GeSiCSn(11-20) surface (P3m1, No. 156), t_film = 5.6 Å; PBE+D3(BJ); vacuum work function: 4.8 eV
anti-rutile Ti₂N(100) surface, t_film = 7.4 Å; DFT (PBEsol); vacuum work function: 2.5 eV
HfTiGe₂O₈ (Immm, No. 71), point defect V_O[0] (next to 2 Ge and 1 Ti), 36-atom supercell, referenced to the pure elements; DFT (PBE) (remark: doubtful: it includes the strain energy of another functional's geometry); defect formation energy: 4.0 eV
AgCu2Sn (P21/m), (010) surface, 4.3 Å film; DFT-LDA; density of states within about 0.2 eV of the Fermi energy: 0.520 states/eV per atom
face-centered cubic Co(111) surface, t_film = 14.2 Å; RPBE; net spin moment: 1.7 μB per atom
alpha-Si3N4 (P31c), S substituting for N (site 3 of 4), 1 in 16; DFT (PBE); cell spin magnetic moment: 1 μB; maximum spin magnetic moment on a single atom: 0.176 μB
TaMoS₂Se₂ (P-6m2, No. 187), point defect V_Se[0], 24-atom supercell, referenced to the pure elements; rev-vdW-DF2 (remark: doubtful: it includes the strain energy of another functional's geometry); defect formation energy: 2.8 eV
Fe₂O₃(0001) surface (R-3c, No. 167), t_film = 8.8 Å; rigid-ion Morse (force field); surface formation energy: 3.7 J/m^2 [expt.: Fe2O3 (haematite, R-3c): mean surface energy 1.357 J/m² (surface free energy in vacuo)]
MgC₄H₄O₄ (C2, No. 5), point defect Hᵢ[0], 26-atom supercell, referenced to the pure elements; r2SCAN meta-GGA (remark: doubtful: it includes the strain energy of another functional's geometry); defect formation energy: 2.2 eV
MgCd₂ZnS₄ (Pm, No. 6); SevenNet-0 (machine-learned potential); Voigt–Reuss–Hill shear modulus: 19.46 GPa; VRH-averaged elastic modulus E: 52.26 GPa; Poisson's ratio (Voigt–Reuss–Hill average): 0.343
LaScGe(100) surface (I4/mmm, No. 139), t_film = 8.6 Å; DFT (PBEsol); vacuum work function: 3.0 eV
cubic AlP(110) surface, t_film = 7.7 Å; r2SCAN0; computed lowest direct bandgap: 3.382 eV [expt.: bulk AlP (F-43m): smallest direct gap 3.6 eV (298 K, at zone centre)]
wurtzite GaN, point defect V_Ga[0], 36-atom supercell; DFT (PBEsol); cell spin magnetic moment: 2.988 μB; maximum spin magnetic moment on a single atom: 0.440 μB
Ga₅As₂Sb₃, (100)-cut slab, approx. thickness: 8 Å, orientation: {110} (parent cubic basis), substitution: P for outermost As; HSE06 hybrid DFT; computed lowest direct bandgap: 1.417 eV
YScN₂(110) surface (P4/mmm, No. 123), t_film = 11.8 Å; DFT (PBE); mean nearest-neighbor separation: 2.282 Å; separation of the film's two opposite outermost atomic planes: 9.543 Å; minimum interatomic distance: 2.164 Å
GeSnSiN₄ (Pm, No. 6); DFT (PBE); computed Eg: 1.8 eV
TaSnS₄ (P2/m, No. 10); r2SCAN+D3(BJ); average spacing between adjacent layers: 5.776 Å
Cd2SeTe (P3m1), (11-20) surface, 11.0 Å film; r2SCAN+D3(BJ); computed Eg: 1.8 eV
FeCo₄ (C2/m, No. 12); EAM (force field); lowest Γ-point phonon frequency excluding acoustic modes (imaginary reported as negative): 138.7 cm⁻¹
TaW(010) surface (Cmmm, No. 65), t_film = 13.9 Å; RPBE (remark: doubtful: it includes the strain energy of another functional's geometry); surface formation energy: 2.6 J/m^2
CoNiB (Fmmm, No. 69); LAK; density of states within about 0.4 eV of the Fermi energy: 0.651 states/eV per atom; spin polarisation of the electronic states near the Fermi level: -52.23 %; maximum spin magnetic moment on a single atom: 1.591 μB
Ti₂Pd₃(001) surface (Cmcm, No. 63), t_film = 6.8 Å; CHGNet 0.3.0 (machine-learned potential); surface formation energy: 1.0 J/m^2
Hg5Se2Te3 (R3m); PET-OMAD-S (machine-learned potential); bulk elastic modulus: 43 GPa
YRu3B2 (P6/mmm); DFT (PBE); volume per atom: 13 A^3/atom [expt.: volume 13.13 Å³/atom (diffraction)]